Formula	Space group	Case	Method	Remark	Result	experiment
orthorhombic ordered Ta0.5Nb0.5N	Pmm2	Nb(Ta) (q = 0) (site 1 of 2), 24-atom cell	DFT (PBEsol)	-	DOS within ~0.4 eV of E_F 0.099 states/eV per atom	-
wurtzite magnesium telluride(10-10)	P6_3mc	11.9 Å film	SCAN	doubtful: it includes the strain energy of another functional's geometry	surface energy 0.36 J m⁻²	-
triclinic Ge6Si	P1	Al(Ge) (site 1 of 12), 1 in 24	MACE-MPA-0 (machine-learned potential)	-	energy of substitution 0.26 eV	-
2H-molybdenum ditelluride	-	2D sheet, 3 layers	rev-vdW-DF2	-	electron affinity (EA) 4.16 eV	MoTe2 (P63/mmc): electron affinity = 4.14 eV (film, 5.6 nm, UPS valence edge combined with the Tauc gap)
cubic mercury telluride(110)	F-43m	7.0 Å film	hybrid DFT (HSE06)	-	electron affinity (EA) 4.08 eV	HgTe (F-43m): electron affinity = 5.5 eV
SnGe2Se2Te	P3m1	-	MACE-MPA-0 (machine-learned potential)	-	second-order elastic constant C44 13.75 GPa; polycrystalline Poisson's ratio ν (Hill average) 0.299; speed of sound (longitudinal, polycrystalline) 2.865 km s⁻¹; aggregate shear-wave velocity V_S 1.534 km s⁻¹; Debye temperature from elastic constants 170.2 K	-
GeSSe	P3m1	sheet, 2 layers	DFT (LDA)	-	cleavage energy 0.19 J m⁻²	-
orthorhombic intermetallic RbHg2(100)	Imma	5.3 Å film	DFT (r2SCAN)	-	DOS within ~0.2 eV of E_F 0.556 states/eV per atom	-
alpha-tin monoxide	-	2D sheet, 1 layer	vdW-DF-C09	-	cleavage energy 0.62 J m⁻²	-
orthorhombic intermetallic Fe2CoPt(001)	Cmcm	8.1 Å film	WC	-	total magnetic moment per atom 1.98 μB/atom	-
rhombohedral BeGeAs2(11-20)	R3m	7.6 Å film	PBE+rVV10L	doubtful: it includes the strain energy of another functional's geometry	surface energy 0.86 J m⁻²	-
trigonal Al2GaB3N3P3(10-10)	P31m	4.8 Å film	PBE0@PBE	-	electron affinity (EA) 3.30 eV	-
tetragonal manganese chromite (MnCr2O4)	I4_1md	Pd(Cr), 1 in 8	DFT (LDA)	-	lattice constant a 5.885 Å; cell length c 8.094 Å; average bond length at the dopant site (6 nearest neighbors) 2.135 Å; atomic volume change ΔΩ/Ω_0 1.050 %	-
rhombohedral intermetallic CoFe(11-20)	R-3m	6.2 Å film	DFT (PBEsol)	-	total magnetic moment per atom 2.20 μB/atom	-
orthorhombic Si3C	Pmn2_1	-	DFT (PBEsol)	-	lattice constant a 3.360 Å; lattice parameter b 5.776 Å; cell length c 6.050 Å; ρ_calc 2.723 g/cm^3; average nearest-neighbour interatomic distance 1.924 Å; shortest nearest-neighbor distance 1.905 Å	-
monoclinic ordered CuIn0.75Al0.25O2	P2/m	Zn(Cu) (site 2 of 2), 25% Zn	DFT (r2SCAN)	-	lattice constant a 5.606 Å; lattice parameter b 3.183 Å; cell length c 11.80 Å; average bond length at the dopant site (2 nearest neighbors) 1.937 Å; atomic volume change ΔΩ/Ω_0 1.854 %	-